{"compound": "hexagonal dysprosium oxysulfide", "space_group": "P6_3/mmc", "method": "r2SCAN", "remark": "4f levels left out", "computed energy gap [eV]": 3.22}
{"compound": "triclinic Nb3Sc11O24", "space_group": "P1", "method": "HSE06", "computed energy gap [eV]": 4.80}
{"compound": "Y8Al3AsO19", "space_group": "P21", "method": "r2SCAN", "computed energy gap [eV]": 4.60}
{"compound": "famatinite (Cu3SbS4)", "experiment": "band gap = 0.74 eV (famatinite, 298 K)", "method": "r2SCAN", "computed energy gap [eV]": 0.00}
{"compound": "orthorhombic HfBaSe3", "space_group": "Pnma", "method": "HSE06", "computed energy gap [eV]": 1.12}
{"compound": "monoclinic IrAlCl6", "space_group": "C2/c", "method": "HSE06", "computed energy gap [eV]": 3.70}
{"compound": "monoclinic GaAgLi2SiS5", "space_group": "P2_1", "method": "HSE06", "computed energy gap [eV]": 3.32}
{"compound": "Bi3Ga5O12", "space_group": "R3c", "method": "HSE06", "computed energy gap [eV]": 4.17}
{"compound": "ZrSn2O6", "space_group": "P-31m", "method": "HSE06", "computed energy gap [eV]": 5.02}
{"compound": "trigonal ZnBa2H6", "space_group": "P-3m1", "method": "HSE06", "computed energy gap [eV]": 2.50}
{"compound": "tetragonal silver permanganate", "space_group": "I4_1/a", "method": "HSE06", "computed energy gap [eV]": 1.39}
{"compound": "cubic arsenic(III) sulfide", "space_group": "Ia-3", "experiment": "As2S3 (monoclinic alpha (orpiment), P21/c): band gap = 2.7 eV (optical absorption)", "method": "r2SCAN+rVV10", "computed energy gap [eV]": 1.88}
{"compound": "tetragonal Cu3Mg", "space_group": "P-4m2", "method": "r2SCAN", "computed energy gap [eV]": 0.00}
{"compound": "KNiIO6", "space_group": "P312", "method": "DD-RSH-CAM with spin-orbit coupling", "computed energy gap [eV]": 5.08}
{"compound": "Mg24Zn7RuO32", "space_group": "Pm-3m", "method": "DD-r2SCANH with spin-orbit coupling", "computed energy gap [eV]": 4.33}
{"compound": "rhombohedral Ba3GeO", "space_group": "R-3", "experiment": "Ba3GeO (orthorhombic inverse perovskite, Pnma): band gap = 0.58 eV (ceramic, 300 K, diffuse reflectance)", "method": "r2SCAN", "computed energy gap [eV]": 0.00}
{"compound": "ZnAlSbTe", "space_group": "R3m", "method": "HSE06", "computed energy gap [eV]": 2.05}
{"compound": "monoclinic W3TeSe5", "space_group": "Cm", "method": "G0W0 with spin-orbit coupling", "computed energy gap [eV]": 1.26}
{"compound": "monoclinic Cd3HgTeS3", "space_group": "Cm", "method": "G0W0 with spin-orbit coupling", "computed energy gap [eV]": 1.44}
{"compound": "tetragonal calcium hafnate", "space_group": "P4_2mc", "method": "r2SCAN", "computed energy gap [eV]": 4.87}
{"compound": "triclinic TiHf3O8", "space_group": "P-1", "method": "r2SCAN", "computed energy gap [eV]": 3.32}
{"compound": "monoclinic TaMn2Se6", "space_group": "C2/m", "method": "r2SCAN+rVV10", "computed energy gap [eV]": 0.00}
{"compound": "monoclinic Co3TlS5", "space_group": "C2/m", "method": "r2SCAN", "computed energy gap [eV]": 0.06}
{"compound": "monoclinic CdAg2SiTe3Se", "space_group": "Cm", "method": "HSE06", "computed energy gap [eV]": 1.14}